r²SCAN+U run on potassium vanadium trioxide in Cmcm, #63 finished: mean atomic volume = 18 Å3/atom [measured: KVO3 (Pbcm): volume = 15.87 Å³/atom (diffraction)]
r2SCAN run on cobalt nickel silicide (CoNiSi) in Pnma, #62 finished: mean atomic volume = 11 Å3/atom
r2SCAN run on TiNbO4 in Cmmm finished: mean atomic volume = 11 Å3/atom
r2SCAN run on intermetallic SrCaAgZn in F-43m, #216 finished: mean atomic volume = 27 Å3/atom
optB86b-vdW run on Se1 Ta1 Te1 in R3m, #160 finished: mean atomic volume = 24 Å3/atom
r²SCAN+rVV10 run on Ge1 S4 Sr1 Tl2 in Cc, #9, no spin finished: mean atomic volume = 26 Å3/atom
r²SCAN+rVV10 run on bismuth chromium chloride (BiCrCl6) in R3, #146 finished: mean atomic volume = 26 Å3/atom
r2SCAN run on ordered Cs0.5K0.5Bi2 in P-6m2, #187 finished: mean atomic volume = 38 Å3/atom
r²SCAN+rVV10 run on Lu2SnTe4 in P2/c finished: mean atomic volume = 33 Å3/atom
PBE run on intermetallic Ta5Os4Ir7 in P-42m, #111 finished: mean atomic volume = 15 Å3/atom
r²SCAN+U run on calcium titanium fluoride (Ca3Ti4F22) in P2, #3 finished: mean atomic volume = 16 Å3/atom
r2SCAN run on scandium rhodium silicide (ScRhSi) in Pnma, #62 finished: mean atomic volume = 16 Å3/atom
r2SCAN run on Y13Ni2Ga4 in Immm, no spin finished: mean atomic volume = 27 Å3/atom
PBE run on intermetallic Y2Cu3Be14 in R3m, #160 finished: mean atomic volume = 11 Å3/atom
r2SCAN run on Cs2NaTaS4 in Fddd finished: mean atomic volume = 36 Å3/atom
r²SCAN+rVV10 run on F1 O2 Os1 in P21/c, #14 finished: mean atomic volume = 11 Å3/atom